FeB-type manganese monoboride (Pnma); r²SCAN; bulk modulus 271 GPa
Pd5Bi2Te6Br2 (P-3m1); r2SCAN+rVV10; shear modulus 13 GPa; Young's modulus 35 GPa
TaPdBaKO6(001) (Pnnm); r2SCAN+rVV10; surface energy 1.5 J/m²
WZ gallium(III) arsenide, hydrogen in an interstitial position; the study of a defect (r2SCAN, against HSE06's band edges); defect's formation energy in mid-gap, under the growth that favours it 2.26 eV
WKO3 (Pm-3m); r2SCAN+rVV10, harmonic; lowest optical phonon at Γ (negative if imaginary) by r2SCAN 198 cm⁻¹; highest phonon at Γ without the LO shift by r2SCAN 618 cm⁻¹; lowest phonon among the waves that double the cell (negative if imaginary) by r2SCAN 102 cm⁻¹; most imaginary phonon (negative, or 0 if there is none) by r2SCAN 0 cm⁻¹; top of the phonon spectrum by r2SCAN 840 cm⁻¹; mean phonon frequency by r2SCAN 357 cm⁻¹
ThGeTe (I4/mmm); r²SCAN; shear modulus 46 GPa; Young's modulus 116 GPa
In3Y6O2 (I4/mmm); r2SCAN+rVV10; bulk modulus 72 GPa
Al3RuLa2(10-10) (P63/mmc); r²SCAN; surface energy 1.1 J/m²
CdAg2SiS4 (I-4); r²SCAN; volume 22 Å³ per atom
Na2ScInS4 (R-3m); r2SCAN+rVV10; binding energy of a hydrogen-like donor 90.9 meV; orbital radius of a hydrogen-like donor 6.2 Å; static permittivity that screens a point charge 13.0
MgTiN2 (R-3m); HSE06; volume 10 Å³ per atom
Sr4KP2I3 (R-3m), tellurium-for-iodine substitution; r2SCAN, against HSE06's band edges; defect's acceptor level, above the valence-band top 0.53 eV; defect's deepest level, from the nearer band edge 0.53 eV
RbLiSn2 (R-3m), (0001) surface; r2SCAN+rVV10; surface energy 0.4 J/m²
tricopper arsenide (Cu3As) (P63/mmc), (11-20) face; r²SCAN (remark: perhaps lowered by a distortion); surface energy 0.8 J/m²
Ni4Sm3Si4I (I-4m2); r²SCAN; volume 19 Å³ per atom
TiPbAg3LiO6 (C2); r²SCAN; volume 14 Å³ per atom
yttrium orthovanadate (YVO4) (I41/amd); DD-RSH-CAM with spin-orbit coupling; calculated band gap 6.1 eV; vs experimental value: band gap 3.8 eV (zircon, single crystal, optical absorption and reflectance)
Ba13Ra3O16 (Im-3m); r²SCAN; volume 22 Å³ per atom
Zn3Pt2Ni2Ge (P4/mmm); r²SCAN; magnetic moment 0.0 μB per atom
NiCaSi2(131) (Cmcm), spin polarization neglected; GGA-PBEsol; work function 3.9 eV
Ti2GeSi3 (C2); r²SCAN; formation energy -0.5 eV per atom
Sc4Cr5WO24 (Cmm2); r²SCAN; magnetic moment 0.0 μB per atom
Nb2Ti2N5 (Cmcm); GGA-PBEsol; volume 10 Å³ per atom
Si2AsH4(10-11) (R-3); r²SCAN; surface energy 0.2 J/m²
Nb2Si (Pnma); r²SCAN; bulk modulus 197 GPa
InFeTeO6 (P321); r2SCAN+rVV10; formation energy -1.6 eV per atom
ReTi(111) (Pm-3m); r²SCAN; surface energy 3.1 J/m²
Rh2ScYTe2 (I-42d); PBEsol's harmonic phonons, and in part a learned potential's expansion of a structure that it relaxed and DFT didn't; zero-point shift of the gap -43 meV; shift of the gap at 300 K from the static crystal's -106 meV; change of the gap with temperature near 300 K -0.294 meV/K
Tb14As4Se15 (P1); r2SCAN+rVV10 (remark: 4f moments left out); magnetic moment 0.0 μB per atom
Ge5NbOF15(10-3) (P1); r2SCAN+rVV10 (remark: perhaps lowered by a distortion); surface energy 0.3 J/m²
Bi5AgLa6 (C2/m); r²SCAN; bulk modulus 49 GPa
CdCaO2 (P4/mmm); HSE06; calculated least direct gap 2.79 eV; density 5.73 g/cm³; vs experimental value: Cd0.5Ca0.5O (alloy, Fm-3m): optical gap 2.83 eV